Ge3Se2Br2 in C2/c was studied in HSE06, where its theoretical least direct gap equals 1.64 eV.

When SrCuO2 (Cmcm) is measured, the band gap is 1.42 eV (single crystal, 300 K, polarized absorption). Within PBE, SrCuO2 in Cmcm is found to have a theoretical least direct gap of 0.31 eV.

BeSn2F6 in C2 was studied in HSE06, where its theoretical least direct gap equals 4.77 eV.

Li2SnGeS4 in I-42m was studied in HSE06, where its theoretical least direct gap equals 2.46 eV.

Within HSE06, SrBi2S4 in R-3m is found to have a theoretical least direct gap of 1.75 eV and a theoretical band gap with spin-orbit coupling of 1.10 eV.

Within HSE06, Na3CoH6 in R-3 is found to have a theoretical least direct gap of 4.44 eV.

Within HSE06, NaTl3Th2Te6 in C2/m is found to have a theoretical least direct gap of 1.98 eV and a theoretical band gap with spin-orbit coupling of 1.46 eV.

SnSiO4 in I4_1/amd was studied in HSE06, where its theoretical least direct gap equals 4.25 eV.

Experimentally, InGaP2 (R3m) has a band gap of 1.85 eV (CuPt-ordered, 298 K, ordered alloy, smallest gap observed). Within HSE06, CuPt-ordered InGaP2 is found to have a theoretical least direct gap of 1.54 eV.

KAgBi2S4 in Cmc2_1 was studied in HSE06, where its theoretical least direct gap equals 1.66 eV.

Within HSE06, Ba3I5Cl in Amm2 is found to have a theoretical least direct gap of 3.95 eV.

Within PBEsol, Li2Sr2MoN4 in P-1 is found to have a theoretical least direct gap of 1.78 eV.

AlO(OH) in P63mc was studied in HSE06, where its theoretical least direct gap equals 8.06 eV.

Experimentally, NbSbO4 (Pna21) has a band gap of 3.12 eV (powder). NbSbO4 in Pna21 was studied in HSE06, where its theoretical least direct gap equals 3.82 eV.

Within HSE06, ZnIr2Te4 in Fd-3m is found to have a theoretical least direct gap of 1.40 eV.

Within HSE06, GaSeCl in P2_1/m is found to have a theoretical least direct gap of 3.51 eV.